First-principles data

[DFT (r2SCAN)] MgLa4Si4 in #62: V/N = 26.2 Å³ per atom
[DFT (r2SCAN)] BaNb2O6 in C2/m: V/N = 15.7 Å³ per atom; vs lab value: BaNb2O6 (P21/c): volume = 13.86 Å³/atom (diffraction)
[DFT (r2SCAN)] Al4Ca7Ge6 in #65: V/N = 24.2 Å³ per atom
[DFT (r2SCAN)] Cd4Pt7La23 in #186: V/N = 31.2 Å³ per atom
[r²SCAN+D4] Bi2Ge3Se6 in #11: V/N = 26.4 Å³ per atom
[DFT (r2SCAN)] WCu2O4 in #60: V/N = 12.6 Å³ per atom; vs lab value: WCu2O4 (P1): volume = 12.58 Å³/atom (diffraction)
[DFT (r2SCAN)] Hf3TaPd5 in P4/nmm: V/N = 17.3 Å³ per atom
[r²SCAN+rVV10] Mg3Ag6P4S16 in #7: V/N = 21.2 Å³ per atom
[r²SCAN+U] TaNiYCaO6 in #4: V/N = 11.7 Å³ per atom
[r²SCAN+rVV10] rhombohedral bismuth telluride in #166: V/N = 35.1 Å³ per atom; vs lab value: volume = 33.87 Å³/atom (diffraction)
[DFT (r2SCAN)] CoFe3Sc4 in #129: V/N = 16.9 Å³ per atom
[DFT (r2SCAN)] CuTaS3 in P-1: V/N = 19.2 Å³ per atom; vs lab value: CuTaS3 (Pnma): volume = 19.80 Å³/atom (diffraction)
[r²SCAN+rVV10] AgBF6 in #12: V/N = 12.7 Å³ per atom
[DFT (r2SCAN)] ordered HfGa0.5Al0.5 in #38: V/N = 18.5 Å³ per atom
[B3LYP] SnCu12Si5O18 in #1: V/N = 13.9 Å³ per atom
[r²SCAN+rVV10] La3NTe3 in #64: V/N = 30.6 Å³ per atom
[r²SCAN+U] Ni4PtO6 in Fddd: V/N = 10.2 Å³ per atom
[r²SCAN+rVV10] PbZnB2O6 in #148: V/N = 10.1 Å³ per atom
[DFT (r2SCAN)] PtIrNi2 in #166: V/N = 13.0 Å³ per atom
[DFT (r2SCAN)] Ni3Th2 in #63: V/N = 19.5 Å³ per atom
[DFT (r2SCAN)] Zn4Al2SbAsSe4 in C2: V/N = 23.9 Å³ per atom
[r²SCAN+rVV10] KTe4 in #14: V/N = 37.5 Å³ per atom
[r²SCAN+rVV10] LiGaAlSbO6 in Pna21: V/N = 10.0 Å³ per atom
[hybrid DFT (HSE06)] calcium pyroantimonate in #152: V/N = 12.6 Å³ per atom; vs lab value: Ca2Sb2O7 (Fd-3m): volume = 12.27 Å³/atom (diffraction)
[HSEsol] HfInF5 in #63: V/N = 18.9 Å³ per atom
[r²SCAN+U] MoO3 in Pa-3: V/N = 14.2 Å³ per atom; vs lab value: MoO3 (Pnma): volume = 12.69 Å³/atom (diffraction)
[r²SCAN+rVV10] CdLuBaPSe2 in #63: V/N = 26.1 Å³ per atom
[r²SCANh] Sn16NiMg15P32 in #81: V/N = 24.7 Å³ per atom
[DFT (r2SCAN)] AlScAc2O6 in #148: V/N = 12.6 Å³ per atom
[DFT (r2SCAN)] Ni7FeVZr7As8 in #6: V/N = 15.2 Å³ per atom
[DFT (r2SCAN)] Na7O2(PO4) in P213: V/N = 13.2 Å³ per atom
[DFT (r2SCAN)] Cd2V4C3 in #164: V/N = 12.0 Å³ per atom